DFT results

Within vdW-DF2, Cu2Rb2STe (Amm2) (+1.5% [010] uniaxial strain) is found to have a theoretical min. direct gap of 1.588 eV. Within WC+SOC, NbRu5Al4 (P4/mmm) (at 6 GPa) is found to have a theoretical band gap E_g of 0.0 eV. Within MS0, MgZn6Te7 (R3m) is found to have a m_h* (harmonic average over directions) of 0.259 m_0. NiY5Te4 (I4/m) was studied in GGA-PBEsol, where its atomic volume equals 27 A^3/atom. fergusonite gadolinium niobate was studied in MS-B86bl, where its highest spin moment of any atom equals 6.813 μB. When NiWO4 (P2/c) is measured, the ordered moment is 2.25 μB (single crystal, for Ni, single-crystal neutron diffraction). wolframite nickel tungstate was studied in HLE17, where its highest spin moment of any atom equals 1.608 μB. Within r²SCAN, Sc7Ni2Te2 (Imm2) is found to have an a-axis length of 3.670 angstrom, a unit cell dimension b of 14.35 angstrom, a c-axis length of 8.998 angstrom, a density of 4.816 g/cc, a mean nearest-neighbour distance of 2.713 angstrom and a distance from nickel to the closest atom in its first coordination shell of 2.592 angstrom. Experimentally, TiB2 (P6/mmm) has a volume of 8.59 Å³/atom (diffraction). hexagonal titanium diboride was studied in HSE, where its atomic volume equals 8 A^3/atom. ordered W0.25Mo0.75Se2 (P-6m2) ((0001) biaxial strain, ε = -3%) was studied in evGW0@r2SCAN, where its theoretical min. direct gap equals 2.164 eV. SbNiF6 (R-3) (at 3 GPa) was studied in r²SCAN, where its a-axis length equals 4.934 angstrom, its c-axis length equals 14.12 angstrom, its density equals 4.928 g/cc and its mean nearest-neighbour distance equals 1.982 angstrom. Al5Pd4Co (P4/mmm) was studied in MACE-MPA-0 (machine-learned potential), where its heat of formation equals -0.8 eV/atom. Within rev-vdW-DF2, Sr2TeCl2 (R-3m) is found to have a bulk modulus B of 19 GPa. Within HSEsol, CuMn4Hf5 (P4/mmm) (-2.4% [110] uniaxial strain) is found to have a magnetization M of 0.5 Bohr magnetons per atom. Within r2SCAN+D3(BJ), Al2MgGeO6 (P-3m1) ((0001) biaxial strain, ε = -2.4%) is found to have an E_strain of 17.95 meV atom⁻¹ and a direction-averaged in-plane stress σ_ip (positive for tension) of -11.63 GPa. Ir4Ru5Ni (P4/mmm) was studied in r²SCAN, where its heat of formation equals 0.0 eV/atom. C18H18Cl2N2O2 (P-1) ((010) biaxial strain, ε = -3%) was studied in r2SCAN+rVV10, where its m_h* (harmonic average over directions) equals 2.946 m_0, its E_strain equals 1.259 meV atom⁻¹ and its direction-averaged in-plane stress σ_ip (positive for tension) equals -0.791 GPa. Within HSE, NiCo3Fe3 (I4mm) is found to have a magnetization M of 2.2 Bohr magnetons per atom. Within WC, ordered Mg1.5Zn0.5Au (Cmmm) is found to have an average DOS within approximately ±0.2 eV of the Fermi level of 0.261 states/eV per atom. IBr3 (P-1) was studied in vdW-DF-cx (remark: doubtful: it includes the strain energy of another functional's geometry), where its heat of formation equals -0.4 eV/atom. Ag3LaO4 (Pm-3n) was studied in r²SCAN, where its atomic volume equals 14 A^3/atom. Mn3BeTe4 (P-4m2) (+1.5% [110] uniaxial strain) was studied in r²SCAN, where its m_h* (harmonic average over directions) equals 0.769 m_0, its highest spin moment of any atom equals 4.365 μB, its E_strain equals 0.569 meV atom⁻¹ and its uniaxial stress σ (positive in tension) equals 0.437 GPa. Within GGA-PBEsol, InAl3Y2N6 (P1) is found to have an atomic volume of 13 A^3/atom. CBr4N2S3 (Pna21) (under an applied pressure of 2 GPa) was studied in HISS, where its electron effective mass equals 3.93 m_0. Within GGA-PBEsol, ordered Cd0.8Zn0.2S (I-4m2) is found to have an a-axis length of 4.041 angstrom, a c-axis length of 28.91 angstrom, a density of 4.752 g/cc and a mean nearest-neighbour distance of 2.470 angstrom.